First-principles data

crystal  symmetry  case  functional  remark  calculated lowest direct band-gap energy E_dir [eV]  measured
zinc tin trioxide (ZnSnO₃)  No. 12  at 3 GPa  PBE0@PBE  -  3.210  ZnSnO3 (R-3) at ambient pressure: band gap 3.7 eV (powder, optical absorption)
w-BN  P63mc  -  DFT (PBE)  -  8.244  BN (hexagonal (layered), P63/mmc): smallest direct gap 6.42 eV (film, 300 K, photocurrent excitation spectroscopy)
InGaAl2O6  Cm  -  DFT (PBE)  -  2.624  -
Pb2HfTiO6  Imm2  -  HSE06 hybrid DFT  -  4.225  -
CuSn2SbBr8  P4mm  on the lattice of CuSn2SbCl8  SCAN  -  0.712  -
zinc silicon nitride (ZnSiN₂)  No. 156  at 4.5 GPa  HSE06 hybrid DFT  -  1.981  -
LuBiAl2O6  R3  +1.2% biaxial strain in the (0001) plane  HSE06@PBE  -  4.149  -
MgInAlO4  Imma  -2% uniaxial strain along [001]  DFT (PBEsol)  -  2.613  -
α-tin(II) oxide  -  -  r2SCAN+D3(BJ)  doubtful: the gap is so narrow that the bands may be crossed or inverted  2.211  smallest direct gap 2.27 eV
GaIn₂As₃  No. 156  P3m1 order with 33% unlike pairs  PBE0  -  0.373  -
BaFCl  P4/nmm  +2.25% biaxial strain in the (001) plane, other dimensions held  HSE06@PBE  -  6.921  -
AlGaSc₂S₆  No. 146  -  B3LYP  -  3.246  -